Within r2SCAN+rVV10, SSe2Sm2 [No. 63] is found to have a B0 of 75 GPa. Within r2SCAN meta-GGA, B4La2Rh5 [No. 69] is found to have a B0 of 186 GPa. BaCClNS [No. 11] was studied in r2SCAN meta-GGA, where its B0 equals 30 GPa. BaTi2O5 [Pnma] was studied in r2SCAN+U, where its B0 equals 111 GPa. ordered CuAlTe0.5Se1.5 [No. 5] was studied in r2SCAN+rVV10, where its B0 equals 70 GPa. Within r2SCAN+rVV10, BiGa2Te [No. 164] is found to have a B0 of 31 GPa. Ca2PtIrO6 [C2/m] was studied in r2SCAN meta-GGA, where its B0 equals 175 GPa. Co2Th5 [No. 15] was studied in r2SCAN meta-GGA, where its B0 equals 64 GPa. B2MoSc [No. 38] was studied in r2SCAN meta-GGA, where its B0 equals 205 GPa. Ba2NiUO6 [Fm-3m] was studied in r2SCAN+U, where its B0 equals 125 GPa. Within r2SCAN meta-GGA, n = 3 Ruddlesden-Popper Ca4O10Ti3 is found to have a B0 of 166 GPa. Cu2O5Sr3 [No. 71] was studied in r2SCAN meta-GGA, where its B0 equals 113 GPa. cubic double perovskite Ba2MgO6W was studied in r2SCAN+U, where its B0 equals 135 GPa. As measured, Ba2MgO6W (Fm-3m) has a bulk modulus of 137 GPa (powder, high-pressure equation of state). Mn31N32W [No. 139] was studied in r2SCAN meta-GGA, where its B0 equals 200 GPa. Within r2SCAN meta-GGA, FeO16Zr7 [No. 1] is found to have a B0 of 180 GPa. Within r2SCAN meta-GGA, BRh3 [No. 63] is found to have a B0 of 249 GPa. Within r2SCAN meta-GGA, CdDy4 [No. 139] is found to have a B0 of 47 GPa. Ag3Sb4Te8 [No. 166] was studied in r2SCAN+rVV10, where its B0 equals 52 GPa. Within r2SCAN meta-GGA, B6CaCo2 [No. 71] is found to have a B0 of 221 GPa. Within r2SCAN meta-GGA, ZrNiSi2 [Cmcm] is found to have a B0 of 169 GPa. Within r2SCAN+rVV10, TbIrIn [P-62m] is found to have a B0 of 125 GPa. SrCaSi [Pnma] was studied in r2SCAN meta-GGA, where its B0 equals 37 GPa. Ag2MgSiTe4 [No. 121] was studied in r2SCAN+rVV10, where its B0 equals 46 GPa. AlB4Ta [No. 191] was studied in DFT (PBEsol), where its B0 equals 230 GPa. Ge4Ni3Zr2 [No. 64] was studied in r2SCAN meta-GGA, where its B0 equals 160 GPa. PS4Sc [No. 2] was studied in r2SCAN+rVV10, where its B0 equals 24 GPa. Within r2SCAN+rVV10, ordered Mg0.5Cd0.5Te0.75Se0.25 [No. 5] is found to have a B0 of 43 GPa. Within r2SCAN meta-GGA, Hf15O32V [No. 1] is found to have a B0 of 205 GPa. Within r2SCAN+rVV10, pseudobrookite-type O5Sc2Ti is found to have a B0 of 179 GPa. Ba6PtTi5O18 [P3m1] was studied in r2SCAN+rVV10, where its B0 equals 141 GPa. SbSc5Se5 [No. 12] was studied in r2SCAN+rVV10, where its B0 equals 71 GPa. Within r2SCAN meta-GGA, DyRu2Si2 [No. 139] is found to have a B0 of 163 GPa.